DFT results

alpha-TeVO4 (space group P21/c), +1.5% biaxial strain in the (100) plane by HSEsol => largest spin moment on one atom 1.030 μB
MgSr₅Ba₃ (space group Imm2), biaxial ε_∥ = +0.75%, (010) plane by PET-OMat-S (machine-learned potential) => energy relative to the unstrained cell 0.328 meV/atom, mean in-plane stress, positive in tension 0.138 GPa
CH6N3O4Re (space group P-1), at 2 GPa by rVV10 => calculated smallest direct gap 3.076 eV
Ti₆O (space group P3̄1c), biaxial ε_∥ = -2%, (0001) plane by r²SCAN => lattice constant a 5.007 Å, lattice constant c 9.569 Å, density 4.847 g/cm³, mean distance to the nearest neighbour 2.078 Å, shortest distance from O to its first shell of neighbours 2.078 Å, longest distance from O to its first shell of neighbours 2.078 Å; vs experiment: unstrained Ti6O (P-31c): a = 5.14, c = 9.48 Å (diffraction)
LaBaS₂F (space group P4/nmm) by r²SCAN => lattice constant a 4.227 Å, lattice constant c 14.60 Å, density 4.575 g/cm³, mean distance to the nearest neighbour 2.693 Å
PdTe₂Br₆ (space group P1̄), 6 GPa by r2SCANh => calculated smallest direct gap 1.702 eV
CuYSTe (space group P2₁/c) by GGA-PBEsol => energy of formation -1.22 eV/atom
Pb₄H₆Cl₁₀Si₄ (space group P1̄), -2.4% strain applied along the [100] axis by r2SCAN+D3(BJ) => volume 25.2 Å³/atom
Pd₆SbTe₂ (space group I4mm) by PET-OMat-S (machine-learned potential) => lowest optical phonon at the zone centre (negative if imaginary) 44.90 cm⁻¹
AgRu2Al3In (space group Amm2) by r²SCAN => density of states within about 0.4 eV of the Fermi level 0.368 states/eV per atom
VZr₃Si₄C₈ (space group P1) by SevenNet-l3i5 (machine-learned potential) (remark: without LO-TO splitting) => top optical phonon 794 cm-1
ZrRb₂I₃Br₃ (space group R3̄m), 2 GPa by DD-r2SCANH => calculated band gap 3.37 eV
Ni₃Nb₄ (space group P6/mmm), lattice fixed to that of Nb₄Au₃ by HSE06 => calculated band gap 0.00 eV
Ta4ReS10 (space group Cm), on the lattice of Ta4ReSe10 by GGA-PBEsol => net moment 0.00 μB/atom
FeMnCsO₆ (space group P3̄1m) by MS0 (remark: not the ground state) => net moment 0.45 μB/atom
La2Pd4P3 (space group I-4m2) by MACE-MPA-0 (machine-learned potential) => bulk modulus 110 GPa
C₂₈H₂₀N₂O₂S₂ (space group P2₁/c), 2 GPa by PBEsol+D3(BJ) => calculated band gap 1.08 eV
BeCd₅Se₄Te₂ (space group P3m1) by GGA-PBEsol => shear modulus (Hill average) 11.55 GPa, Young's modulus (Hill average) 32.12 GPa, elastic constant C11 58.63 GPa, elastic constant C12 43.33 GPa, elastic constant C13 37.13 GPa, elastic constant C33 93.34 GPa
LiCrTe2 (space group R-3m) by PBEsol+DMFT => largest lasting moment of a d shell in the paramagnet 3.419 μB, largest instantaneous moment of a d shell 3.611 μB
Ga₂CuHf (space group Cmcm) by r2SCAN+D3(BJ) => density of states within about 0.2 eV of the Fermi level 0.423 states/eV per atom
Mo2VReS8 (space group Imm2), +1.2% biaxial strain in the (010) plane by r2SCAN+D3(BJ) => longest distance from Re to its first shell of neighbours 2.383 Å, strain normal to the (010) plane -0.458 %
Sc₃YLi₄Te₈ (space group C2/m) by PET-OMat-S (machine-learned potential) => lowest optical phonon at the zone centre (negative if imaginary) 50.21 cm⁻¹
Ta3Nb2Fe (space group Cmmm), spins ferromagnetic by r²SCAN => net moment 0.08 μB/atom
ZrCo₂Si₂ (space group I4/mmm), biaxial ε_∥ = +3%, (100) plane by r²SCAN => density of states within about 0.2 eV of the Fermi level 0.456 states/eV per atom, mean in-plane stress, positive in tension 10.04 GPa
Al₃Mo₂ (space group I4/mmm), biaxial ε_∥ = +2.4%, (001) plane by rSCAN => density of states within about 0.2 eV of the Fermi level 0.451 states/eV per atom
SnCdPbTe₃ (space group P3m1) by r²SCAN => lattice constant a 4.485 Å, lattice constant c 10.92 Å, density 7.165 g/cm³, mean distance to the nearest neighbour 3.131 Å
In₄CdZn₃La₄Mg₄ (space group P4̄3m) by HSE06 => calculated band gap 0.00 eV
MoZnN₂ (space group P3̄m1) by HISS => calculated band gap 0.00 eV
In5N2P2Sb (space group R3m), at 4 GPa by BEEF-vdW => volume 22.7 Å³/atom
Lu2SbO2 (space group I4/mmm) by MACE-MPA-0 (machine-learned potential) => shear modulus (Hill average) 38.88 GPa, Young's modulus (Hill average) 102.6 GPa, elastic constant C11 143.8 GPa, elastic constant C12 71.18 GPa, elastic constant C13 53.47 GPa, elastic constant C33 213.0 GPa
AlGaCdSe₃Te (space group P1) by HSE06 => energy of formation -0.77 eV/atom
NiAs-type niobium monosulfide, -1.5% strain applied along the [11̄00] axis by LAK => density of states within about 0.2 eV of the Fermi level 0.647 states/eV per atom, mean Fermi velocity 5.540 10⁵ m/s